Simulation summary

crystal  symmetry  case  method  average volume per atom [Å3/atom]  experimental value
Sr2ThAs2Se  P-3m1  -  r²SCAN  30.0  -
N5 Ti1 W2  No. 63  -  r²SCAN  11.9  -
Bi1 Cs1 Mg1  No. 129  -  r2SCAN+rVV10  37.5  -
Ag2 Cd2 In1 O12 V3  No. 5  spin-unpolarized  r²SCAN  13.5  -
Al1 Cs1 Ga1 Rb1 Se4  No. 5  -  r²SCAN  33.6  -
Ru13Ir14  Fm-3m  -  r²SCAN  13.9  -
FeB  Cmcm  -  r²SCAN  8.1  FeB (Pnma): volume 8.23 Å³/atom (300 K, diffraction)
Ga3 O12 Sc2 Y3  No. 230  -  r²SCAN  12.2  -
CsPt5SnTe2  Cmmm  -  PBEsol  23.0  -
CoRu3  P63/mmc  -  r²SCAN  12.8  -
Zn2SnO4  R-3  -  HSE06  13.1  -
Nb20Ir3Ga7  Pm  -  r²SCAN  16.7  -
Cu3 S3 Se1 Ta1  No. 160  -  r²SCAN  21.1  -
cubic YHO  F-43m  -  r²SCAN  12.2  -
Ca1 Ge1 Sn1  No. 63  -  r2SCAN+rVV10  25.7  -
Br3 Nb2 Te1  No. 2  -  r2SCAN+D4  25.9  -
H1 N1 Si1  No. 160  -  r2SCAN+rVV10  11.1  -
Mn3Rh4PdAgIn3  P21  -  r²SCAN  15.8  -
Fe1 N2 Ti1  No. 129  -  r²SCAN  9.5  -
O5 Sn1 Ti2  No. 63  -  HSE06  18.6  -
Au1 Lu1 O2  No. 194  -  r²SCAN  15.6  -
Mg31 O32 Sn1  No. 221  -  r²SCAN  9.5  -
Cu5 Pt27  No. 139  -  r²SCAN  14.8  -
As2 Cl1 Cu2 Hf4 Na1 Se2 Si4  No. 139  -  r2SCAN+rVV10  17.9  -
Ca1 Li1 N1  No. 62  -  r²SCAN  14.1  -
La3Pd4H12  Im-3m  -  r²SCAN  11.3  -
Li3Mg6TiTaO12  F222  -  r²SCAN  9.6  -
Co1 Ni7 Si8  No. 2  -  r²SCAN  11.8  -
Pb4 Pd1 Pt3  No. 164  -  r²SCAN  22.2  -
Na2WO4  C2/c  -  r²SCAN  14.2  Na2WO4 (Fd-3m): volume 13.59 Å³/atom (298 K, diffraction)
Ag2CdSiTeSe3  Cm  -  r2SCAN+rVV10  26.5  -
Ag2 Cs1 I3  No. 62  -  r2SCAN+rVV10  38.5  volume 39.52 Å³/atom (diffraction)